Simulation summary

Crystal & Space group & System & Theory & Remark & Result & experiment \\
\hline
RuSeTe & Pmn21 & - & PET-OMAD-S (machine-learned potential) & - & volume 20.3 Å³ per atom & - \\
Al$_{2}$BN$_{3}$ & - & nanosheet & PET-MAD-S 1.6 (machine-learned potential) & - & energy of formation -1.10 eV per atom & - \\
HgMgSe$_{2}$ & P6$_{3}$mc, no. 186 & point defect Sb$_{\mathrm{Se}}$ (next to 1 Hg and 3 Mg), 1 in every 16 substituted & r2SCAN & doubtful: the moment doesn't fit the electron count, so bands are partly filled on this k-mesh & calculated gap between filled and empty levels 0.000 eV & - \\
LuGaO3 & P63cm & Sn substituting for Lu (site 1 of 2), 1 in 6 & WC & - & calculated widest gap near the Fermi level 2.086 eV; calculated gap between filled and empty levels 0.000 eV & - \\
SnGe$_{7}$ & I$\bar{4}$2m, no. 121 & point defect As$_{\mathrm{Sn}}$, 1 in every 4 substituted & PBE & - & lattice constant a 5.889 Å; lattice constant c 11.66 Å; mean distance from the doped site to its 4 nearest neighbours 2.580 Å; change in volume per atom -0.377 % & - \\
layered hexagonal AlN & P6$_{3}$/mmc, no. 194 & point defect V$_{\mathrm{N}}^{×}$, simulation box of 48 atoms & PBE & - & mean outward shift of the defect site's first shell of neighbours -0.007 Å; largest shift of a host atom 0.123 Å & - \\
Si$_{12}$C$_{10}$SnGe & Amm2, no. 38 & - & LDA & doubtful: it includes the strain energy of another functional's geometry & energy of mixing from Si6C5Ge and Si6C5Sn in the Pmm2 structure 3.155 meV/atom & - \\
PdSe$_{2}$ & Pa$\bar{3}$, no. 205 & (001) surface plane, 12.5 Å thick film & PBE & - & work function 4.93 eV & PdSe2 (puckered pentagonal layered, Pbca): work function = 4.88 eV (film, 20 layers, Kelvin probe force microscopy) \\
Ca$_{2}$As$_{5}$P & Cm, no. 8 & - & PBEsol & - & energy of formation -0.58 eV per atom & - \\
Mg$_{4}$Se$_{3}$S & Pm$\bar{3}$m, no. 221 & - & PBE & - & density 3.772 g/cm³; mean distance to the nearest neighbour 2.721 Å; lattice constant a 5.443 Å; mean distance from S to its 6 nearest neighbours 2.721 Å; mean distance from Se to its 6 nearest neighbours 2.721 Å & - \\
TiCu & - & film, in (001) orientation,, ~12 Å thick & PBE & - & work function 4.14 eV & - \\
NbWS$_{4}$ & Pmma, no. 51 & point defect S$_{\mathrm{W}}^{×}$, simulation box of 24 atoms & PBE+D3(BJ) & doubtful: the average over energy may be far from the value at the Fermi level itself, and can even change the other way & density of states within about 0.4 eV of the Fermi level 0.367 states/eV per atom & - \\
InAl$_{3}$O$_{6}$ & R3, no. 146 & point defect V$_{\mathrm{O}}^{×}$ (4-fold site), simulation box of 40 atoms & PBE & - & mean outward shift of the defect site's first shell of neighbours -0.050 Å; largest shift of a host atom 0.540 Å & - \\
TaNb3As3P & P1 & - & PET-MAD-S 1.6 (machine-learned potential) & - & bulk modulus 159 GPa & - \\
WMoN$_{2}$ & P6$_{3}$/mmc, no. 194 & point defect V$_{\mathrm{W}}^{×}$, supercell size: 32 atoms, reference: pure elements & SevenNet-0 (machine-learned potential) & - & defect formation energy 0.66 eV & - \\
Ta$_{2}$NbAl$_{9}$ & C2/m, no. 12 & - & PBE & - & density of states within about 0.4 eV of the Fermi level 0.163 states/eV per atom & - \\